Computed values

Formula; Symmetry; System; Method; Remark; Result; observed
C40 Ge2Ta; -; -; SevenNet-0 (machine-learned potential); -; lowest optical phonon at the zone centre (negative if imaginary) 66.01 cm⁻¹; -
CoSb3 skutterudite; -; at p = 1 GPa; DFT-HSE06; -; volume 22 Å³ per atom; CoSb3 (Im-3) at ambient pressure: volume = 23.05 Å³/atom (diffraction)
rhombohedral F3Ni; R-3c, rhombohedral; -; DFT-HSE06; -; net magnetic moment 0.2 μB per atom; -
rhombohedral CsSTeY; R3m, rhombohedral; -; HISS; -; calculated smallest direct gap 3.007 eV; -
orthorhombic FH2Tl3; Immm, orthorhombic; at p = 1.5 GPa; DFT-HSE06; without LO-TO splitting; highest zone-center phonon frequency 627 cm⁻¹; -
trigonal CoMn2Pt9; P-3m1, trigonal; -; DFT-HSE06; not the ground state; net magnetic moment 1.1 μB per atom; -
CdI2-type HfS2; -; uniaxially strained by -4.5% along [11-20], zero transverse strain; QSGW; -; calculated band gap 1.7 eV; unstrained HfS2 (P-3m1): band gap = 1.96 eV (indirect)
hexagonal C3Si2Ti; P63mc, hexagonal; -; DFT-PBEsol; -; "lowest optical phonon at the zone centre (negative if imaginary) 49.45 cm⁻¹; mean electronic relative permittivity 11.40; mean lattice thermal conductivity at 300 K 114.3 W/(m K); lattice thermal conductivity across the c axis at 300 K 148.3 W/(m K); lattice thermal conductivity along the c axis at 300 K 46.33 W/(m K); mean lattice thermal conductivity at 300 K with a single isotope of each element 128.4 W/(m K)"; -